## Sr4TiSnO8 (space group C2/m)
DFT-PBEsol results
shear modulus (Hill average): 66.30 GPa
Young's modulus (Hill average): 169.6 GPa
highest zone-centre vibration of the computed cell: 788.4 cm⁻¹
Poisson's ratio (Hill average): 0.279
longitudinal speed of sound in a polycrystal: 6.316 km/s
transverse speed of sound in a polycrystal: 3.497 km/s

## cubic MnFeNiGa (space group F-43m, no. 216), at 5 GPa
DFT-HSE06 results
remark: doubtful: the run may have ended in a false, metastable or unconverged electronic or spin state
net moment: 1.74 μB/atom
lab value: MnFeNiGa (F-43m) at ambient pressure: saturation moment per atom 0.8625 μB (5 K, SQUID magnetometry)

## orthorhombic GaBAsSb (space group Pmm2, no. 25), at 3 GPa
DFT-PBEsol results
density of states within about 0.2 eV of the Fermi level: 0.065 states/eV per atom

## orthorhombic K5H4F (space group Immm, no. 71)
DFT (LDA) results
mean electron mass: 0.61 m_e

## monoclinic TiNbSe4 (space group P2/m, no. 10), -2% biaxial strain in the (001) plane
HSE06+D3(BJ) results
volume: 19.4 Å³/atom

## Mg2Cu3Bi (space group R-3m)
DFT-r2SCAN results
energy of formation: 0.04 eV/atom

## tetragonal Ag4Au2TaNbS8 (space group P-4m2, no. 115), -3% biaxial strain in the (001) plane, other dimensions held
DFT-PBEsol results
energy relative to the unstrained cell: 12.34 meV/atom
mean in-plane stress, positive in tension: -2.745 GPa

## trigonal Ca3NbSn2O9 (space group P-3m1, no. 164)
PBEsol+DMFT results
calculated band gap: 0.29 eV

## hexagonal ZrN (zirconium mononitride) (space group P-62m, no. 189)
DFT-r2SCAN results
lowest optical phonon at the zone centre (negative if imaginary): 131.3 cm⁻¹

## ErMnIr4 (space group F-43m)
PET-OMat-S (machine-learned potential) results
remark: not the ground state
longitudinal speed of sound in a polycrystal: 3.990 km/s
transverse speed of sound in a polycrystal: 1.780 km/s
elastic Debye temperature: 232.2 K

## monoclinic Ta2NbRu6Pt3 (space group C2/m, no. 12), at 6 GPa
DFT (LDA) results
density of states within about 0.4 eV of the Fermi level: 0.727 states/eV per atom

## B2S3 (space group Cmc21), +0.5% uniaxial strain along [100]
r2SCAN+D3(BJ) results
energy relative to the unstrained cell: 0.198 meV/atom
uniaxial stress, positive in tension: 0.891 GPa

## V4Si3Ge (space group R3)
DFT-PBEsol results
bulk modulus: 186 GPa

## Mg3CdTe3S (space group R3m)
DFT-PBEsol results
static permittivity: 8.7

## cubic Hf3ZrN (space group Pm-3m, no. 221)
DFT (LDA) results
volume: 17.3 Å³/atom

## monoclinic TlSbF4 (space group C2, no. 5)
DFT-r2SCAN results
volume: 19.5 Å³/atom
lab value: TlSbF4 (P21/c): volume 18.04 Å³/atom (diffraction)

## triclinic InSb2Te (space group P-1, no. 2)
DFT-PBEsol results
calculated band gap: 0.00 eV

## LaPtC2 (space group Amm2)
DFT-PBEsol results
remark: without LO-TO splitting
top optical phonon: 1336 cm-1

## trigonal Ge2S2SeTe (space group P3m1, no. 156)
r2SCAN+rVV10 results
density of states within about 0.2 eV of the Fermi level: 0.417 states/eV per atom

## rhombohedral MgHg6Se5Te2 (space group R3m, no. 160), -2.4% biaxial strain in the (0001) plane
DFT-HSE06 results
calculated band gap: 0.00 eV

## tetragonal V3O4 (space group I4/mmm, no. 139)
rVV10 results
remark: doubtful
net moment: 0.21 μB/atom

## B2 PdCu, at 8 GPa
DFT-r2SCAN results
remark: without LO-TO splitting
top optical phonon: 234 cm-1

## rhombohedral ordered Ga0.4Al0.6As (space group R3m, no. 160)
PET-OMat-S+D3(BJ) (machine-learned potential) results
energy of formation: -0.36 eV/atom

## VNi5 (space group Cmmm)
DFT-r2SCAN results
volume: 10.7 Å³/atom